Task: estimate the HSE06 result for KLiO2 [C2/m].
Answer: computed least direct gap 4.46 eV

Experiment gives MgSnO3 (phase not stated) an optical gap of 3.38 eV (film, direct allowed, spray-deposited from 1:1 Mg:Sn solution, annealed at 500 C, Tauc plot).
Q: What does HSE06 give for ilmenite-type MgSnO3?
A: The computed least direct gap is 4.83 eV, the computed band gap with spin-orbit coupling is 4.60 eV, the density is 5.64 g/cm³ and the energy above competing phases is 15 meV/atom.

Q: What does HSE06 give for triclinic Ag1 Br3 Ge1 [P1]?
A: The computed least direct gap is 3.06 eV.

Q: What does HSE06 give for tetragonal Ba4 F6 Li2 O6 Os1 Sc1 [I4/mmm]?
A: The computed least direct gap is 2.74 eV.

Q: What does r2SCAN+U+rVV10 give for triclinic As1 Fe1 O6 Y1 [P-1]?
A: The computed least direct gap is 1.72 eV.

Q: What does HSE06 give for orthorhombic ordered MgTe0.75S0.25 [Amm2]?
A: The computed least direct gap is 2.54 eV and the computed band gap with spin-orbit coupling is 2.39 eV.

Q: What does HSE06 give for monoclinic Co1 Cu1 F6 Na2 [P21/c]?
A: The computed least direct gap is 3.79 eV, the density is 3.94 g/cm³ and the energy above competing phases is 2 meV/atom.

Q: What does HSEsol give for orthorhombic Ba1 Mg2 P2 [Pnma]?
A: The computed least direct gap is 1.77 eV and the density is 3.47 g/cm³.

Q: What does HSE06 give for monoclinic Ir1 O5 Sr2 [P21/c]?
A: The computed least direct gap is 2.10 eV, the density is 6.81 g/cm³ and the energy above competing phases is 2 meV/atom.

Q: What does HSE06 give for orthorhombic As1 O5 Sb1 [P212121]?
A: The computed least direct gap is 3.99 eV.

Task: estimate the r2SCAN+U+rVV10 result for triclinic Fe1 O6 Sn1 Ti1 [P-1].
Answer: computed least direct gap 1.82 eV

Task: estimate the HSE06 result for orthorhombic N1 O2 [Pnma].
Answer: computed least direct gap 3.03 eV

Q: What does HSE06 give for Rb3VS4 [I-43m]?
A: The computed least direct gap is 2.61 eV and the computed band gap with spin-orbit coupling is 2.60 eV.

Q: What does HSE06 give for cubic Ba1 Na1 O6 Ta1 Ti1 [F-43m]?
A: The computed least direct gap is 3.37 eV, the density is 6.50 g/cm³ and the energy above competing phases is 24 meV/atom.

Task: estimate the r2SCAN+U result for monoclinic Al1 Fe1 Ga1 O6 Rh1 [Cm].
Answer: computed least direct gap 1.46 eV

Task: estimate the HSE06 result for orthorhombic S6 Sc1 Tm3 [F222] (remark: 4f levels left out).
Answer: computed least direct gap 2.53 eV

Q: What does HSE06 give for cubic As1 Fr1 K2 [Fm-3m]?
A: The computed least direct gap is 1.14 eV.

Task: estimate the r2SCAN+rVV10 result for monoclinic C1 O5 Te1 [P21/c].
Answer: computed least direct gap 3.43 eV

Task: estimate the HSE06 result for tetragonal Mn1 O6 Ti2 [I41/amd].
Answer: computed least direct gap 1.97 eV, density 4.17 g/cm³ and energy above competing phases 37 meV/atom

Measurements on CuGaO2 (Pna21) find a band gap of 1.47 eV (powder, diffuse reflectance absorption edge).
Q: What does HSE06 give for delafossite CuGaO2?
A: The computed least direct gap is 3.82 eV.

Task: estimate the HSE06 result for MnAlO3 [Pnma].
Answer: computed least direct gap 3.39 eV

Task: estimate the HSE06 result for orthorhombic Cu1 Mn2 Na1 Se3 [Cmcm].
Answer: computed least direct gap 1.65 eV

Q: What does HSE06 give for rhombohedral Al1 Cd1 Sb1 Se1 [R3m]?
A: The computed least direct gap is 1.27 eV.

Q: What does HSE06 give for MgZrN2 [R-3m]?
A: The computed least direct gap is 3.18 eV.